Calculated properties

- Cu2SiSe3 [P31]: r2SCAN+D4 (remark: without LO-TO splitting) top optical phonon 438 cm⁻¹
- ecandrewsite (zinc metatitanate): r2SCANh (remark: without LO-TO splitting) top optical phonon 720 cm⁻¹
- Na2Nb4O11 [R-3c]: r2SCANh (remark: without LO-TO splitting) top optical phonon 889 cm⁻¹
- potassium metaarsenate [P-1]: r2SCAN (remark: without LO-TO splitting) top optical phonon 961 cm⁻¹
- Mn5O8 [C2/m]: r2SCAN (remark: without LO-TO splitting) top optical phonon 688 cm⁻¹
- Al2 In1 P3 [Cc]: r2SCANh (remark: without LO-TO splitting) top optical phonon 447 cm⁻¹
- Ba1 O12 Te4 Y2 [P-1]: r2SCANh (remark: without LO-TO splitting) top optical phonon 830 cm⁻¹
- beta-Li3PO4 [Pmn21]: r2SCAN (remark: without LO-TO splitting) top optical phonon 1058 cm⁻¹ [experiment: highest zone-centre phonon 1093 cm⁻¹ (powder, infrared absorption)]
- K2V3O8 fresnoite: r2SCAN+U (remark: without LO-TO splitting) top optical phonon 1009 cm⁻¹ [experiment: highest zone-centre phonon 972 cm⁻¹ (fresnoite, single crystal, polarised Raman scattering)]
- tetragonal SiS2 [I-42d]: B3LYP (remark: without LO-TO splitting) top optical phonon 530 cm⁻¹ [experiment: SiS2 (bulk chain structure of edge-sharing tetrahedra, Ibam): highest zone-centre phonon 630 cm⁻¹ (Raman)]
- gamma-magnesium orthogermanate: HSE06 (remark: without LO-TO splitting) top optical phonon 783 cm⁻¹ [experiment: highest zone-centre phonon 777 cm⁻¹ (powder, Raman)]
- Ga2TeS2 [I41md]: r2SCAN+rVV10 (remark: without LO-TO splitting) top optical phonon 392 cm⁻¹
- F4 N1 O3 Rb1 Te1 [P-1]: HSE06 (remark: without LO-TO splitting) top optical phonon 1593 cm⁻¹
- thallium gallium telluride [I4/mcm]: r2SCAN (remark: without LO-TO splitting) top optical phonon 225 cm⁻¹
- zinc oxide [F-43m]: r2SCAN (remark: without LO-TO splitting) top optical phonon 390 cm⁻¹ [experiment: ZnO (P63mc): highest zone-centre phonon 552 cm⁻¹ (the silent B1 mode, at 10 K, by inelastic neutron scattering, on a single crystal)]
- Cd1 Cu2 S3 Se1 Si1 [Cm]: r2SCANh (remark: without LO-TO splitting) top optical phonon 506 cm⁻¹